GGA-PBEsol predicts that CuCr₂S₄ [I4₁/amd] (+2% (001) biaxial strain) has a density of states within about 0.4 eV of the Fermi level of 0.443 states/eV per atom, a spin polarisation near the Fermi level of 80.28 %, a largest spin moment on one atom of 2.651 μB, an energy relative to the unstrained cell of 5.864 meV/atom and a mean in-plane stress, positive in tension of 2.954 GPa. GGA-PBEsol predicts that HgSe [I4/mmm] has a density of 10.07 g/cm³, a mean distance to the nearest neighbour of 2.803 Å, a lattice constant a of 3.965 Å, a lattice constant c of 11.72 Å and a mean distance from the Hg site to its 6 nearest neighbours of 2.852 Å. As measured, HgSe (zincblende, F-43m) has a density of 8.27 g/cm³. PBEsol+D3(BJ) gives CO₂ [Pbcn] (under 1.5 GPa pressure) a computed band gap of 6.63 eV. GGA-PBEsol gives Rh₂MnSe₆ [C2/m] a volume of 18.3 Å³/atom. HSE predicts that In₈Pb₂AsP₃ [Pm] has a formation energy of -0.06 eV/atom. r²SCAN predicts that Cs2RbRhO6 [Fm-3m] has a lattice constant a of 9.151 Å, a density of 4.769 g/cm³, a mean distance to the nearest neighbour of 2.222 Å, a shortest distance from Rb to its first shell of neighbours of 2.722 Å and a longest distance from Rb to its first shell of neighbours of 2.722 Å. r²SCAN+D3(BJ) gives C₂ZnN₂Se₂ [P2₁/c] a hole mass (harmonic mean over directions) of 1.604 m_e. HSE06+D3 predicts that LaFCl₂ [R3m] (ε_[1-100] = +1.5%, uniaxial) (remark: doubtful: the cell may not be fully relaxed) has a lattice constant c of 19.62 Å and a mean transverse strain of -0.360 %. GGA-PBEsol predicts that BeZn₄S₅ [R3m] has a mean electron effective mass of 0.20 m_e. GGA-PBEsol predicts that Zr₄Au₄AlGa₃ [P-43m] ([001] axis strained by +3%, remaining dimensions unchanged) has a median energy of the optical transitions of 2.306 eV, an energy relative to the unstrained cell of 9.507 meV/atom and a uniaxial stress, positive in tension of 5.003 GPa. r²SCAN predicts that MoAg₇ [I4/mmm] (remark: not the ground state) has a bulk modulus of 100 GPa. r²SCAN predicts that ScLaSe₃ [P2₁/m] has a transverse speed of sound in a polycrystal of 2.111 km/s and an elastic Debye temperature of 232.7 K. r²SCAN predicts that WAlO₄ [P2₁/c] has a density of states within about 0.4 eV of the Fermi level of 0.459 states/eV per atom and an energy relative to the C2/m order of 143.7 meV/atom. r²SCAN0+SOC gives RbZnP [P-6m2] a computed band gap of 2.21 eV. GGA-PBEsol gives Zr₂N₂O [C2/m] (+3% biaxial strain parallel to (100), zero out-of-plane strain) a computed band gap of 1.66 eV. HSE predicts that Na₂CN₂ [C2/m] (+2% biaxial strain parallel to (001), zero out-of-plane strain) has a computed smallest direct gap of 4.266 eV, an energy relative to the unstrained cell of 3.138 meV/atom and a mean in-plane stress, positive in tension of 1.837 GPa. SCAN+rVV10 gives ScAgTiSe₄ [Imma] (remark: doubtful: it includes the strain energy of another functional's geometry) a formation energy of -1.23 eV/atom. r²SCAN gives LaRuC₂ [Cmcm] a volume of 14.3 Å³/atom. HISS gives chrysene (C₁₈H₁₂) (under 2 GPa pressure) a computed band gap of 3.18 eV. As measured, C18H12 (C2/c) at ambient pressure has an optical gap of 3.3 eV (20 K, transmission EELS). GW (G0W0@r²SCAN) gives C2H4Sb4 [Cc] a computed band gap of 1.82 eV. rev-vdW-DF2 gives V3Ti2Se7Te3 [P3m1] a density of states within about 0.4 eV of the Fermi level of 0.672 states/eV per atom, a spin polarisation near the Fermi level of 25.04 % and a largest spin moment on one atom of 1.119 μB. mBEEF predicts that Pd₆Mg₂B [Fm-3m] has a computed band gap of 0.00 eV. HSE predicts that Co2WGe2 [I4/mmm] has a formation energy of 0.51 eV/atom. HSE predicts that LuFeGe₂ [Cmcm] (-4.5% (001) biaxial strain) has an energy relative to the unstrained cell of 20.73 meV/atom and a mean in-plane stress, positive in tension of -5.500 GPa.